How well do first-principles methods describe CaAgVO4 (Pnma)?

Volume. Calculations give 13.84 Å³/atom with DFT-r2SCAN and 13.87 Å³/atom with r²SCAN+U. Experiment gives 13.83 Å³/atom (diffraction).